Simulation summary

orthorhombic Sr3Zr2O7 (No. 36)
functional: r2SCAN
electronic permittivity by r2SCAN: 3.98

orthorhombic TlTeF5 (No. 62)
functional: r2SCAN
electronic permittivity by r2SCAN: 2.79

post-perovskite MgSiO3
functional: r2SCAN
electronic permittivity by r2SCAN: 3.18
experiment: MgSiO3 (Pbca): electronic permittivity = 2.76 (along a, 60 K, polarised infrared reflectance)

orthorhombic Cs2TeO4 (No. 62)
functional: r2SCAN
electronic permittivity by r2SCAN: 2.74